We ran MACE-MPA-0+D3(BJ) (machine-learned potential) on Sn2TiS2Se4 (space group P-3m1, #164) (+1.5% isotropic strain within the (0001) plane) and found that its energy relative to the unstrained cell is 4.255 meV/atom and its mean in-plane stress, positive in tension is 1.914 GPa.
When MgCd4O5 (space group I-4) is calculated with HSE06 (remark: without LO-TO splitting), the highest zone-center phonon frequency is 508 cm⁻¹.
When Sc2GaN3 (space group C2/m, #12) is calculated with HSE06, the calculated band gap is 1.66 eV.
We ran DD-r2SCANH+SOC on Cd5Se3Te2 (space group Imm2, #44) ((010) plane strained biaxially by +1.6%, remaining dimensions unchanged) and found that its calculated band gap is 1.36 eV. As measured, CdSe0.6Te0.4 (hexagonal, P63mc) has a band gap of 1.55 eV (film, optical absorption).
When Cs3RbC4N4 (space group Fmm2, #42) is calculated with PBEsol, the formation energy is -0.23 eV per atom.
When Ba4S3Te (space group Pmmm, #47) is calculated with HSE06, the volume is 35.7 Å³ per atom.
When Na2Zn2GeSn (space group P-6m2, #187) is calculated with AM05+SOC (remark: doubtful: it includes the strain energy of another functional's geometry), the formation energy is -0.01 eV per atom.
We ran SCAN on Ba2CaSeO6 (space group Fm-3m, #225) and found that its volume is 13.8 Å³ per atom.
When InGaPSb (space group P3m1, #156) (-2% isotropic strain within the (0001) plane) is calculated with PET-OMat-S (machine-learned potential), the volume is 27.7 Å³ per atom.
We ran r²SCAN on CaTa2O6 (space group C2/m, #12) and found that its mean electronic relative permittivity is 3.712 and its long-wavelength refractive index (mean over directions) is 1.927.
We ran HSE06 on In2Al2AsSb3 (space group P-4m2) and found that its elastic constant C13 is 39.57 GPa, its elastic constant C33 is 80.65 GPa, its elastic constant C44 is 37.62 GPa, its Poisson's ratio (Hill average) is 0.266, its Vickers hardness (empirical estimate) is 4.456 GPa and its longitudinal speed of sound in a polycrystal is 4.334 km/s.
When TaCu5 (space group P4/mmm) is calculated with EAM (force field), the volume is 12.7 Å³ per atom.
We ran r2SCAN+D3(BJ)-ATM on Cs2GeF2Cl4 (space group I4/mmm, #139) (+2% isotropic strain within the (001) plane) and found that its mean electronic relative permittivity is 2.404, its long-wavelength refractive index (mean over directions) is 1.550 and its birefringence (extraordinary less ordinary index) is -0.058.
When Au5AgZn (space group P4/mmm) is calculated with PBEsol, the formation energy is -0.05 eV per atom.
We ran PBEsol on Cs2KCoH6 (space group Fm-3m) and found that its formation energy is -0.25 eV per atom.
When powellite (CaMoO4) is calculated with LDA, the mean electron effective mass is 2.61 electron masses.